1. HfTe (space group Pnma): PBEsol ρ<sub>calc</sub> 11.01 g/cm^3, mean nearest-neighbor separation 2.855 Å, a-axis length 7.398 Å, b 3.659 Å, unit cell dimension c 6.822 Å, average of the 8 shortest interatomic distances from the Hf site 2.974 Å
2. Mo2InGaO6 (space group Pm): HSE06 average volume per atom 13.2 Å3/atom
3. Ag<sub>3</sub>AuCa (space group I4mm): r2SCAN ρ<sub>calc</sub> 8.677 g/cm^3, mean nearest-neighbor separation 2.810 Å, a-axis length 4.025 Å, unit cell dimension c 13.25 Å, average distance from the Ag site to its first coordination shell 2.817 Å
4. CaRu2SiP (space group I4mm), on the lattice of SrRu2SiP: HISS+SOC calculated energy gap 0.00 eV
5. Sn<sub>2</sub>GeSSe<sub>5</sub> (space group P3m1), strained +3.6% in shear between [11-20] and [1-100]: r²SCAN+D3(BJ) ΔE vs. the undeformed cell 3.768 meV atom⁻¹, shear stress τ 1.353 GPa
6. HgCd<sub>2</sub>SeTe<sub>2</sub> (space group Cm): PET-MAD-S 1.6 (machine-learned potential) bulk elastic modulus 41 GPa
7. CaMgPt2O6 (space group R3): MACE-MPA-0+D3(BJ) (machine-learned potential) (remark: without LO-TO splitting) highest optical phonon frequency at Γ 588 cm-1
8. Ca2Co3Au (space group R-3m): r2SCAN (remark: without LO-TO splitting) highest optical phonon frequency at Γ 235 cm-1
9. HfZr4Se10 (space group P-3m1), +3% uniaxial strain along [11-20], other dimensions held: PBE0-1/3 calculated minimum vertical band gap 2.761 eV
10. SnHgCu<sub>2</sub>Te<sub>4</sub> (space group I-42m): LDA average volume per atom 29.1 Å3/atom
11. NiRuW<sub>2</sub> (space group P4/mmm): PET-OMat-S (machine-learned potential) E<sub>f</sub> 0.01 eV per atom
12. Ga2AsSb (space group P-4m2), +2.25% biaxial strain in the (001) plane: PET-OMAD-S+D3(BJ) (machine-learned potential) average lattice thermal conductivity at 300 K 15.96 W/(m·K), κ<sub>L</sub> (⊥ c, 300 K) 17.05 W/(m·K), κ<sub>ph</sub> ∥ c at 300 K 13.77 W/(m·K), direction-averaged lattice contribution to the thermal conductivity at 300 K with every element isotopically pure 16.21 W/(m·K)
13. V<sub>5</sub>Hf (space group P-3m1), keeping the NbV<sub>5</sub> lattice: r2SCAN average DOS within approximately ±0.2 eV of the Fermi level 1.527 states/eV per atom, direction-averaged ω<sub>p</sub> 4.681 eV, in-plane Drude plasma frequency 4.479 eV, Drude ħω_p (c-axis component) 5.061 eV, direction-averaged ρλ 7.172 10⁻¹⁶ Ω m², basal-plane ρλ 7.335 10⁻¹⁶ Ω m²
14. In2Al3As5 (space group I-4m2): PBEsol (remark: without LO-TO splitting) highest optical phonon frequency at Γ 365 cm-1
15. RuMo<sub>3</sub>N<sub>4</sub> (space group P-3m1): LDA average DOS within approximately ±0.2 eV of the Fermi level 0.591 states/eV per atom
16. NiTiSi<sub>4</sub> (space group R-3m): r2SCAN average volume per atom 14.6 Å3/atom
17. NiFe<sub>2</sub>W (space group P4/mmm), external pressure of 7.5 GPa: AM05 average DOS within approximately ±0.2 eV of the Fermi level 0.771 states/eV per atom, mean magnitude of the group velocity on the Fermi surface 2.711 10⁵ m/s, spin polarisation of the electronic states near the Fermi level -43.07 %, highest spin magnetic moment among all atomic sites 1.057 μB
18. Nb<sub>3</sub>SeS<sub>8</sub> (space group C2/m): MS-PBEl calculated energy gap 0.00 eV
19. Pt3Si2 (space group R-3m): optPBE-vdW average volume per atom 16.9 Å3/atom
20. CaHgBr2 (space group R-3m): HSE06 second-order elastic constant C<sub>44</sub> -0.02 GPa
21. Pb<sub>2</sub>HfO<sub>6</sub> (space group P-31m): PBEsol E<sub>f</sub> -1.66 eV per atom
22. PdCu (space group P3m1): r²SCAN+SOC average volume per atom 13.4 Å3/atom [observed: PdCu (Pm-3m): volume 13.34 Å³/atom (diffraction)]
23. B<sub>3</sub>AlP<sub>2</sub>Sb<sub>2</sub> (space group P3m1): HSE06 lowest zone-centre optic mode frequency (negative when imaginary) 78.71 cm-1
24. Sn<sub>2</sub>Se (space group P6<sub>3</sub>/mmc): HISS (remark: doubtful: it relaxed to a cell whose proportions differ from the given one's by over 8%) lowest zone-centre optic mode frequency (negative when imaginary) -72.95 cm-1